Cs2TlCoF6 in C2/m | r²SCAN | magnetic moment: 0.40 μB/atom
Al4 Sr1 in I4/mmm, (110) biaxial strain, ε = -1.5% | GGA-PBEsol | lattice constant a: 4.402 Å | lattice constant c: 11.03 Å | density: 3.039 g/cm³ | mean distance to the nearest neighbour: 2.749 Å | shortest distance from Al to its first shell of neighbours: 2.557 Å | longest distance from Al to its first shell of neighbours: 2.652 Å [experiment: unstrained Al4 Sr1 (I4/mmm): a = 4.461, c = 11.209 Å, density = 2.948 g/cm³ (X-ray density)]
Co6 Ta1 W1 in P-6m2, (11-20) biaxial strain, ε = -2.4% | MACE-MPA-0 (machine-learned potential) | energy relative to the unstrained cell: 19.30 meV/atom | mean in-plane stress, positive in tension: -10.74 GPa
Ge1 O4 Ti1 in Cmmm, at 5 GPa | GGA-PBE | computed smallest direct gap: 1.345 eV
Al1 O4 V1 in Cmmm | GGA-PBEsol | computed smallest direct gap: 0.199 eV
Hf1 O4 Zr1 in I41/a | rSCAN | computed smallest direct gap: 4.839 eV
O1 S1 Sn1 in P213, uniaxial [110] strain of +3% | LDA | energy relative to the unstrained cell: 1.972 meV/atom | uniaxial stress, positive in tension: 1.357 GPa
Ag4 Mn3 Ni1 O8 in C2/m | PBE+U | volume: 11.9 Å³/atom
Al2SeS, sheet | PET-OMat-S (machine-learned potential) (remark: without LO-TO splitting) | highest zone-center phonon: 457 cm-1
Au1 Hg1 Pd2 in Fm-3m | r²SCAN | density of states within about 0.2 eV of the Fermi level: 0.279 states/eV per atom | mean Fermi velocity: 8.028 10⁵ m/s
W2Nb3 in Fmmm, +1% biaxial strain in the (001) plane | MACE-MPA-0 (machine-learned potential) | volume: 17.5 Å³/atom
Ca3 Cd8 in Im-3m | r²SCAN (remark: doubtful) | density of states within about 0.4 eV of the Fermi level: 0.416 states/eV per atom
Co2 Ge1 Ni2 Si3 in Pm | GFN1-xTB (tight binding) | shear modulus (Hill average): 52.47 GPa | Young's modulus (Hill average): 137.5 GPa
Co1 Cu2 Ga1 in P4mm | PET-OMat-S (machine-learned potential) | elastic constant C11: 147.7 GPa | elastic constant C12: 154.4 GPa | elastic constant C13: 132.8 GPa | elastic constant C33: 183.0 GPa | elastic constant C44: 82.62 GPa
SbNbS4 in P3m1, on the lattice of SbVS4 | LDA | density of states within about 0.2 eV of the Fermi level: 0.586 states/eV per atom
Be3 O4 Zn1 in Amm2, +2.4% [001]/[010] shear strain | RPBE | hole mass (harmonic mean over directions): 1.353 m_e
Ge1 Mg1 Sr1 in F-43m | HSEsol | computed band gap: 1.30 eV
B3 AlSb | r²SCAN | computed band gap: 1.51 eV [experiment: band gap = 1.63 eV (zincblende)]
Co2 Rh3 Ru1 in C2/m | GGA-PBEsol | magnetic moment: 0.44 μB/atom
Al1 As1 Ga1 Sb1 in P3m1, (0001) biaxial strain, ε = -0.5% | PET-MAD-S 1.6 (machine-learned potential) | volume: 25.9 Å³/atom
Sc3InAl2N6 in Cm, +0.75% biaxial strain in the (001) plane | SevenNet-l3i5 (machine-learned potential) | volume: 10.9 Å³/atom
Ba1 O3 Zr1 in I4/m | GGA-PBE | electron effective mass: 1.43 m_e
marcasite FeS2 | LDA (remark: doubtful) | mean electronic relative permittivity: 20.25 | long-wavelength refractive index (mean over directions): 4.500 [experiment: FeS2 (Pa-3): electronic permittivity = 19.8 (298 K), refractive index = 3.07]
Y2CaS4 in Fd-3m | GGA-PBEsol | electron effective mass: 0.51 m_e